PET-OMat-S (machine-learned potential) run on Sc4InGaN6 [P2/m] finished: formation energy per atom = -1.24 eV atom⁻¹
HSE06 run on ordered Zn0.8Hg0.2Te [R3m] finished: calculated energy gap = 1.28 eV
LDA run on Al2GaInP2Sb2 [Pm] (remark: without LO-TO splitting) finished: highest phonon wavenumber at q = 0 (without LO–TO splitting) = 438 cm-1
PBEsol run on Se2SnTa [P-6m2] finished: near-Fermi-level density of states (DOS, window half-width ≈ 0.4 eV) = 0.409 states/eV per atom
LDA run on CoMo3 [Pm-3n], on the lattice of Mo3Al finished: calculated energy gap = 0.00 eV
r2SCAN run on STi [P-6m2] finished: cell volume per atom = 14.8 Å^3/atom [expt.: STi (R-3m): volume 14.86 Å³/atom (diffraction)]
r2SCAN run on AlIn5N6 [Pmm2] finished: formation energy per atom = -0.30 eV atom⁻¹
rigid-ion Morse (force field) run on ZrGeO4 [I41/a], at 10 GPa finished: lowest zone-center optical phonon frequency (negative if imaginary) = 172.4 cm-1
DD-r2SCANH run on ordered BaSe0.8Te0.2 [Immm] finished: calculated energy gap = 3.23 eV
PBEsol run on NbPt2Ge3 [Pm] finished: v_L (polycrystal) = 4.399 km s⁻¹, isotropic aggregate V_S = 2.207 km s⁻¹, θ_D from elastic constants = 288.9 K
SevenNet-l3i5 (machine-learned potential) run on InMnO3 [P63/mmc], at 3 GPa finished: lowest zone-center optical phonon frequency (negative if imaginary) = 80.15 cm-1
r2SCAN+D3(BJ) run on ordered PtS0.5Se1.5 [Cm], at 2 GPa finished: near-Fermi-level density of states (DOS, window half-width ≈ 0.2 eV) = 0.155 states/eV per atom
r2SCAN+D3(BJ) run on ZrTaSeTe3 [P3m1], +1% biaxial strain in the (0001) plane finished: a-axis lattice constant = 3.824 Å, c = 13.23 Å, mass per unit volume = 7.275 g/cm³, average nearest-neighbor distance = 2.780 Å, shortest bond length from Zr to its first coordination sphere = 2.676 Å, longest Zr bond length in the first coordination shell = 2.896 Å
PET-OMat-S (machine-learned potential) run on MgZnSn2As4 [Pc] finished: incompressibility = 48 GPa
HISS run on Ag2CdTe4V [I-42m] (remark: doubtful: it relaxed to a cell whose proportions differ from the given one's by over 8%) finished: calculated energy gap = 0.00 eV
PBEsol run on Na2MgZrSe4 [P2/m], -0.5% biaxial strain in the (010) plane finished: strain energy = 0.317 meV/atom, half-trace of the in-plane stress tensor (compression negative) = -0.453 GPa
r2SCAN run on LiAg2AlF6 [Fm-3m] finished: formation energy per atom = -2.71 eV atom⁻¹
r2SCAN run on C3GeSi4 [P-43m], +1.5% biaxial strain in the (001) plane (remark: doubtful) finished: phonon-limited in-plane resistivity ρ_ab at 300 K = 47.13 uOhm cm, phonon contribution to the c-axis resistivity at 300 K = 53.63 uOhm cm, e-ph coupling constant = 0.149, mean free path l_e of conduction electrons at 300 K = 21.53 nm
PBEsol run on AsBiCdSn [I212121] finished: θ_D from elastic constants = 161.0 K
PBEsol run on RhSc2Sn [P4/mmm] finished: directionally averaged resistivity–mean free path product = 15.93 10⁻¹⁶ Ω m², product of resistivity and electron mean free path in the ab plane = 16.51 10⁻¹⁶ Ω m², ρλ along the c-axis = 14.88 10⁻¹⁶ Ω m², polycrystalline Poisson's ratio ν (Hill average) = 0.352, v_L (polycrystal) = 4.600 km s⁻¹, isotropic aggregate V_S = 2.200 km s⁻¹
PET-OMAD-S (machine-learned potential) run on Cd2MgSeTe2 [P3m1] finished: modulus of rigidity (Hill average) = 12.87 GPa, Hill-averaged Young's modulus = 34.97 GPa, c11 = 62.73 GPa, c12 = 32.34 GPa, c13 = 29.22 GPa, c33 = 65.27 GPa
PBE0 run on BeO2Rb2 [I4/mmm] finished: calculated energy gap = 4.82 eV
TM run on MoNZr [P4/nmm], +1% uniaxial strain along [110] finished: near-Fermi-level density of states (DOS, window half-width ≈ 0.2 eV) = 0.426 states/eV per atom
PBEsol run on cubic antiperovskite Ba3OSn finished: lowest zone-center optical phonon frequency (negative if imaginary) = 41.54 cm-1